| Crystal | Symmetry | Case | lab value | Theory | Remark | Result |
|---|---|---|---|---|---|---|
| Sc2AsN | #8 | - | - | revTPSS | doubtful: it includes the strain energy of another functional's geometry | heat of formation -1.34 eV/atom |
| AuCu | #59 | - | - | GGA-PBE | - | DOS near EF (about ±0.2 eV) 0.272 states/eV per atom; Fermi-surface average of vF 10.46 10⁵ m/s |
| HfZr2GeO8 | #21 | - | - | r²SCAN | - | atomic volume 13.2 Å^3/atom |
| PtFe | #221 | - | PtFe (L1_0, P4/mmm): saturation moment per atom = 1.7 μB (approximate value, magnetometry) | GGA-PBE | not the ground state | magnetization M 1.75 μB per atom |
| GeSi3O8 | #42 | - | - | GGA-PBE | doubtful: it includes the strain energy of another functional's geometry | heat of formation -2.35 eV/atom |
| Zn2SSe | #156 | +1% [0001] uniaxial strain | - | GGA-PBEsol | - | atomic volume 20.9 Å^3/atom |
| SnGeSi6 | #38 | +0.8% [010] uniaxial strain | - | GGA-PBE | doubtful: the gap is so narrow that the bands may be crossed or inverted | theoretical minimum vertical band gap 0.385 eV |
| SnWO5 | #8 | - | - | GGA-PBEsol | - | atomic volume 12.7 Å^3/atom |
| lithium metatitanate | #71 | - | - | GW (G0W0 from PBEsol) | - | theoretical minimum vertical band gap 4.300 eV |
| AgAu2N | P4/mmm | +1% biaxial strain in the (001) plane, other dimensions held | - | GGA-PBE | - | lowest optical phonon frequency at Γ (imaginary shown as negative) -27.61 cm⁻¹ |
| WHfS4 | #187 | - | - | PBE+D3(BJ) | - | ρ 7.047 g/cc; avg. NN distance rNN 2.478 Å; cell parameter a 3.324 Å; unit-cell parameter c 12.08 Å; Hf-site bond length averaged over the 6 nearest neighbours 2.511 Å |
| chalcocyanite (copper sulphate) | - | - | - | GGA-PBEsol | - | magnetization M 0.16 μB per atom |
| MgPtTiO4 | #74 | +1% [001] uniaxial strain | - | MACE-MPA-0 (machine-learned potential) | - | ΔE vs. the undeformed cell 0.180 meV/atom; σ (uniaxial, tension positive) 0.519 GPa |
| Pt3PdGe2Si2 | #6 | - | - | GGA-PBE | - | DOS near EF (about ±0.2 eV) 0.249 states/eV per atom |
| MgCd2Cu2HgO6 | #8 | - | - | SevenNet-l3i5 (machine-learned potential) | - | Hill shear modulus 17.54 GPa; Young's modulus (Voigt–Reuss–Hill average) 49.55 GPa; ν_VRH 0.412; longitudinal acoustic velocity (polycrystalline average) 4.270 km s⁻¹; polycrystalline transverse sound velocity 1.650 km s⁻¹; Debye temperature derived from elastic moduli 228.7 K |
| α-titanium | #194 | - | - | PET-OMat-S (machine-learned potential) | - | lowest optical phonon frequency at Γ (imaginary shown as negative) 154.4 cm⁻¹ |
| NaKCoF4 | #107 | - | - | GGA-PBEsol | - | heat of formation -2.23 eV/atom |
| YAlN2 | #123 | - | - | HSEsol | - | theoretical VBM–CBM gap 1.57 eV |
| SnZnSi2O6 | #15 | biaxial ε∥ = +1.5%, (100) plane | - | HSE06@PBE | - | theoretical minimum vertical band gap 4.300 eV |
| chromium dibromide | #12 | at 1.5 GPa | - | PBEsol0 | not the ground state | largest atomic spin magnetic moment 3.799 μB |
| half-Heusler titanium cobalt antimonide | - | biaxial ε∥ = -2%, (111) plane | - | GGA-PBEsol | - | εs 29.6 |
| ScAuGe | P63mc | at 15 GPa | - | GGA-PBEsol | - | theoretical VBM–CBM gap 0.00 eV |
| zinc metastannate | #161 | +0.75% [0001] uniaxial strain | - | GGA-PBE | - | atomic volume 11.8 Å^3/atom |
| Au | Fm-3m | - | volume = 16.96 Å³/atom (diffraction) | GGA-PBEsol | - | atomic volume 17.0 Å^3/atom |
| TiTaCoAl | #47 | - | - | GGA-PBEsol | - | theoretical VBM–CBM gap 0.00 eV |
| TiMo2NbS8 | #156 | biaxial ε∥ = -1%, (0001) plane | - | PBE+D3(BJ) | - | out-of-plane strain ε⊥ for the (0001) orientation 0.318 % |
| MoReS4 | - | two-dimensional (2D) nanosheet, in-plane εxx = εyy = +0.75% | - | GGA-PBE | - | work function φ 4.44 eV |
| Cd2Zn2Se3Te | Pmm2 | - | - | GGA-PBE | doubtful | harmonic mean of the directional hole effective masses 0.157 m0 |
| VNbO4 | #4 | ↑↓↑↓ spin stacking of (001) planes | - | GGA-PBE | - | atomic volume 11.2 Å^3/atom |
| Co3Pt3Cu2 | #160 | - | - | GGA-PBE | - | heat of formation 0.01 eV/atom |
| TiTa2C3 | #164 | at the lattice parameters of HfTa2C3 | - | GGA-PBE | - | DOS near EF (about ±0.2 eV) 0.338 states/eV per atom |
| Cd2ZnSe3 | #119 | biaxial ε∥ = -2%, (001) plane | - | GGA-PBE | - | harmonic mean of the directional hole effective masses 0.158 m0; ΔE vs. the undeformed cell 3.919 meV/atom; half-trace of the in-plane stress tensor (compression negative) -1.066 GPa |